When SrHg2Ga2 [P4/nmm] (ε_biax = +2% in the (110) plane) is calculated with LDA (remark: doubtful), the mean density of states in a window of roughly ±0.2 eV centred on E_F is 0.366 states/eV per atom.
When Cu2ZnSi2 [C2/m] (-1% biaxial strain in the (001) plane) is calculated with HSE06, the theoretical bandgap energy is 0.00 eV.
When La2Pd4GeSb3 [P-4m2] is calculated with HSE06, the theoretical bandgap energy is 0.00 eV.
When Ti8Co7Ir [I4/mmm] (under an applied pressure of 4 GPa) is calculated with PBEsol, the mean atomic volume is 12.7 A^3/atom.
When strontium dibromide [R-3m] is calculated with r2SCAN+D3(BJ), the compression modulus is 15 GPa.
When SrAu5Zn [I-4m2] is calculated with PBEsol (remark: doubtful: two programs disagree under PBEsol), the real refractive index (193 nm) is 1.081.
When LaY2Co2B2O3 [I4/mmm] (+0.5% biaxial strain in the (001) plane) is calculated with r2SCAN, the lattice strain Δd/d_0 of the (001) planes is -0.453 %.
We ran HSE06 on HgTlN3O6 [R3] (remark: doubtful) and found that its hole eff. mass (directional harmonic avg.) is 1.342 mₑ.
We ran r2SCAN on FeCo3Ni3 [P6_3/m] (ε_biax = -3.6% in the (0001) plane) and found that its mean density of states in a window of roughly ±0.4 eV centred on E_F is 0.620 states/eV per atom, its spin polarisation in the vicinity of the Fermi level is -58.54 %, its max. atomic spin moment m_s is 2.913 μB, its elastic strain energy is 46.46 meV/atom and its half-trace of the in-plane stress tensor (compression negative) is -21.17 GPa.
When NaBaVF6 [P312] (-1% biaxial strain in the (0001) plane) is calculated with LDA, the max. atomic spin moment m_s is 1.708 μB, the elastic strain energy is 0.596 meV/atom and the half-trace of the in-plane stress tensor (compression negative) is -0.644 GPa.
We ran r2SCAN on 3R-copper(I) aluminate ([1-100] axis strained uniaxially by +3%) and found that its elastic strain energy is 7.421 meV/atom and its σ (uniaxial, tension positive) is 8.114 GPa.
We ran PET-OMat-S (machine-learned potential) on MgZn5Se2Te4 [P3m1] (ε_biax = -1.2% in the (0001) plane) and found that its mean atomic volume is 27.8 A^3/atom.
When AuSnSb [P3m1] is calculated with r2SCAN (remark: without LO-TO splitting), the highest optical phonon frequency at Γ is 127 1/cm.
We ran rev-vdW-DF2 on FeGaI6 [Cm] (at 2 GPa) and found that its magnetic moment per atom is 0.62 μ_B/atom.
When Hf4C3O [Cmmm] is calculated with PBEsol, the mean density of states in a window of roughly ±0.2 eV centred on E_F is 0.220 states/eV per atom, the G_VRH is 180.6 GPa, the aggregate Young's modulus Y (VRH) is 436.8 GPa, the Poisson's ratio (Hill) is 0.209, the aggregate compressional wave velocity V_P is 6.093 km s⁻¹ and the polycrystalline transverse sound velocity is 3.696 km s⁻¹.
We ran HSE06 on CrRuFe2P4 [Pm] (remark: doubtful: it includes the strain energy of another functional's geometry) and found that its E_f is -0.35 eV per atom.
We ran MACE-MPA-0 (machine-learned potential) on MgLaYAl [F-43m] and found that its mean atomic volume is 27.0 A^3/atom.
When WIr2Co [I4/mmm] is calculated with PBEsol (remark: without LO-TO splitting), the highest optical phonon frequency at Γ is 233 1/cm.
When SrCd2F6 [C2/m] is calculated with PBEsol, the theoretical bandgap energy is 3.70 eV.
We ran PET-OMAD-S (machine-learned potential) on BaCaMg4Sb4 [Cmmm] and found that its E_f is -0.66 eV per atom.
We ran MACE-MPA-0 (machine-learned potential) on MoCoFe2 [P4/mmm] and found that its mean atomic volume is 11.7 A^3/atom.
We ran r2SCAN on Sr2RuPt3Si4 [P-4m2] and found that its mean density of states in a window of roughly ±0.2 eV centred on E_F is 0.364 states/eV per atom, its G_VRH is 62.76 GPa, its aggregate Young's modulus Y (VRH) is 161.5 GPa, its elastic tensor component C11 is 213.8 GPa, its elastic tensor component C12 is 98.43 GPa and its elastic tensor component C13 is 88.60 GPa.
We ran PBEsol on Au2CuSn4 [C2/m] (+4.5% biaxial strain parallel to (010), zero out-of-plane strain) (remark: doubtful) and found that its elastic strain energy is 39.41 meV/atom.
When NaScTe2 [R-3m] is calculated with PET-OMat-S (machine-learned potential) (remark: without LO-TO splitting), the highest optical phonon frequency at Γ is 235 1/cm.
When Ti2CuAl [P2_1/m] ([100] axis strained uniaxially by +1.2%) is calculated with EAM (force field) (remark: doubtful: it relaxed to a cell whose proportions differ from the given one's by over 8%), the mean atomic volume is 16.1 A^3/atom.
We ran LDA on C7H5F2NO [P2_1] (under an applied pressure of 6 GPa) and found that its mean atomic volume is 7.6 A^3/atom. Measurements on C7H5F2NO (P21) at ambient pressure find a volume of 10.34 Å³/atom (123 K, diffraction).
When BiSF [P4/nmm] is calculated with HSE06, the mass per unit volume is 8.081 g/cm³, the mean nearest-neighbor separation is 2.642 Å, the a-axis lattice constant is 3.916 Å, the cell parameter along the c axis is 6.969 Å and the average Bi-site bond length (4 nearest neighbors) is 2.570 Å.
We ran HSE06+D3(BJ) on C26H12Se8 [P-1] and found that its theoretical bandgap energy is 2.14 eV.
When Mn2CuGa [P4/mmm] is calculated with SevenNet-l3i5 (machine-learned potential), the E_f is -0.05 eV per atom.
When Ti5Co2 [C2/c] is calculated with PET-OMat-S (machine-learned potential) (remark: without LO-TO splitting), the highest optical phonon frequency at Γ is 321 1/cm.
We ran v2-sregTM on L10 FeNi2Ga [I4/mmm] and found that its mean density of states in a window of roughly ±0.2 eV centred on E_F is 0.632 states/eV per atom, its average Fermi velocity is 3.626 10⁵ m/s, its spin polarisation in the vicinity of the Fermi level is -40.82 % and its max. atomic spin moment m_s is 2.642 μB.
When Cd5Hg3S7Te [Cm] is calculated with Stillinger-Weber (force field) (remark: without LO-TO splitting), the highest optical phonon frequency at Γ is 367 1/cm.